Computed values

Tl2PuCl6 (P-3m1, no. 164) by PET-OMat-S (machine-learned potential) (remark: without LO-TO splitting) -> highest optical phonon frequency at Γ 285 cm-1
PdInSn4 (P4/mmm, no. 123) by PET-OMAD-S (machine-learned potential) (remark: without LO-TO splitting) -> highest optical phonon frequency at Γ 144 cm-1
Mn2Fe5Co (P3m1, no. 156) by SevenNet-l3i5 (machine-learned potential) (remark: without LO-TO splitting) -> highest optical phonon frequency at Γ 364 cm-1
C4H8N2S4 (C2/m, no. 12) by r²SCAN+D3(BJ) (remark: without LO-TO splitting) -> highest optical phonon frequency at Γ 3231 cm-1
U2CoC2 (I4/mmm, no. 139) by DFT-LDA (remark: without LO-TO splitting) -> highest optical phonon frequency at Γ 710 cm-1
β-indium monoselenide by HSE06+D3 (remark: without LO-TO splitting) -> highest optical phonon frequency at Γ 230 cm-1; vs experiment: highest zone-centre phonon = 227 cm⁻¹ (micro-Raman at room temperature)
t-selenium, uniaxial [11-20] strain of +4.5%, laterally clamped by rev-vdW-DF2 (remark: without LO-TO splitting) -> highest optical phonon frequency at Γ 200 cm-1; vs experiment: unstrained Se (trigonal, P3121): highest zone-centre phonon = 237 cm⁻¹ (A1 mode, Raman scattering)
TiZr8 (P6/mmm, no. 191) by GGA-PBEsol (remark: without LO-TO splitting) -> highest optical phonon frequency at Γ 184 cm-1